Task: estimate the GW (G₀W₀@PBE) result for CuAu-I Al$_{0.5}$Ga$_{0.5}$As.
Answer: theoretical energy band gap 1.88 eV

Task: estimate the PBEsol result for rhombohedral V$_{2}$WMo$_{2}$C$_{5}$ (R-3m, no. 166) (lattice fixed to that of V$_{2}$WNb$_{2}$C$_{5}$).
Answer: DOS within ~0.2 eV of E$_{F}$ 0.501 states/eV per atom

Q: What does PBEsol give for trigonal Ba$_{2}$ZrTiS$_{6}$ (P-3m1, no. 164) (-2.4% (11-20) biaxial strain)?
A: The E(ε) − E(0) is 8.637 meV atom⁻¹ and the avg. in-plane stress (+ = tension) is -2.382 GPa.

Q: What does rSCAN give for tetragonal ordered Sc$_{0.5}$In$_{0.5}$N (P4/mmm, no. 123)?
A: The average volume per atom is 12.0 A^3/atom.

Task: estimate the PBE result for an isolated sheet of SnS$_{2}$ (uniaxially strained by +4% along a shortest lattice vector).
Answer: E$_{vac}$ − E$_{CBM}$ 5.52 eV

In experiments on Cu2ZnSnSe4 (I-4), the formation enthalpy is -392 kJ/mol (calorimetry of direct synthesis from the elements).
Q: What does SCAN give for stannite Cu$_{2}$ZnSnSe$_{4}$ (remark: doubtful: it includes the strain energy of another functional's geometry)?
A: The formation energy per atom is -0.41 eV atom⁻¹.

Task: estimate the PBEsol result for NiAgIn (P3m1).
Answer: DOS within ~0.2 eV of E$_{F}$ 0.486 states/eV per atom

Q: What does LDA give for cubic Co (Fm-3m, no. 225) (remark: doubtful)?
A: The DOS within ~0.4 eV of E$_{F}$ is 2.271 states/eV per atom.

Task: estimate the HSE06@PBE result for an isolated sheet of SiP (+2% equibiaxial in-plane strain).
Answer: E$_{vac}$ − E$_{CBM}$ 3.78 eV

Task: estimate the PBEsol result for B2NP (P3m1) (+1% uniaxial strain along [0001]).
Answer: mean strain normal to the load axis -0.107 %

Task: estimate the PBE result for cubic perovskite BaZrO$_{3}$ ([111] axis strained uniaxially by +0.5%).
Answer: E(ε) − E(0) 0.213 meV atom⁻¹ and stress along the uniaxial loading direction (positive for tension) 1.065 GPa

Task: estimate the LDA result for orthorhombic Pb$_{2}$ZrTiO$_{6}$ (Pmm2, no. 25) (+1.2% (010) biaxial strain) (remark: doubtful).
Answer: electron band mass 0.88 mₑ

Task: estimate the MACE-MPA-0 (machine-learned potential) result for orthorhombic PtNiSi$_{2}$ (Pmn2$_{1}$, no. 31) (-0.8% (100) biaxial strain).
Answer: average volume per atom 13.7 A^3/atom

Q: What does r2SCAN give for LiPdGa2 (Fm-3m) (remark: without LO-TO splitting)?
A: The highest optical phonon frequency at Γ is 354 cm^-1.

Q: What does LAK give for Cd3Sn5O8 (Fmm2)?
A: The DOS within ~0.4 eV of E$_{F}$ is 0.120 states/eV per atom.

Task: estimate the PBE result for tetragonal Sr$_{2}$ScTaO$_{6}$ (P4/mmm, no. 123).
Answer: theoretical energy band gap 1.37 eV

Task: estimate the PBEsol result for monoclinic VPtNi (C2/c, no. 15).
Answer: average volume per atom 12.7 A^3/atom

Q: What does PBE+D3(BJ) give for monoclinic ZnSnO$_{2}$ (P2$_{1}$/m, no. 11) (pressurized to 9 GPa)?
A: The lattice constant a is 4.620 Å, the b lattice parameter is 3.253 Å, the unit-cell edge length c is 7.104 Å, the density ρ is 6.759 g/cm^3, the mean nearest-neighbour distance is 2.034 Å and the avg. NN distance at the Zn site (4 neighbors) is 2.035 Å.

When GaP (F-43m) is measured, the electron mass is 0.25 m_e (n-type, cyclotron mass, B along [100], pulsed-field cyclotron resonance).
Task: estimate the PW91 result for wurtzite GaP (P6$_{3}$mc, no. 186) ([1-100] axis strained uniaxially by +0.5%).
Answer: electron band mass 0.18 mₑ

Q: What does PBE+D3(BJ) give for orthorhombic B$_{4}$N$_{3}$Sb (Pmm2, no. 25)?
A: The DOS within ~0.2 eV of E$_{F}$ is 0.291 states/eV per atom.

Task: estimate the PBE+D3(BJ) result for PbSiN2 (R3m).
Answer: lattice constant a 3.125 Å, unit-cell edge length c 21.33 Å, density ρ 7.271 g/cm^3 and mean nearest-neighbour distance 1.885 Å

Q: What does MACE-MPA-0 (machine-learned potential) give for CdMnBi2 (P4/nmm)?
A: The formation energy per atom is 0.21 eV atom⁻¹.

Q: What does PBEsol give for tetragonal RuNiAl$_{2}$ (P4/mmm, no. 123)?
A: The DOS within ~0.2 eV of E$_{F}$ is 0.346 states/eV per atom and the ⟨v$_{F}$⟩ is 5.357 10⁵ m/s.

Task: estimate the r2SCAN+rVV10 result for Mo3ReS5Se3 (P3m1) (+1.6% biaxial strain in the (0001) plane).
Answer: DOS within ~0.4 eV of E$_{F}$ 0.186 states/eV per atom, spin polarization ratio near the Fermi energy 38.31 % and largest single-site spin moment (m$_{max}$) 0.511 μB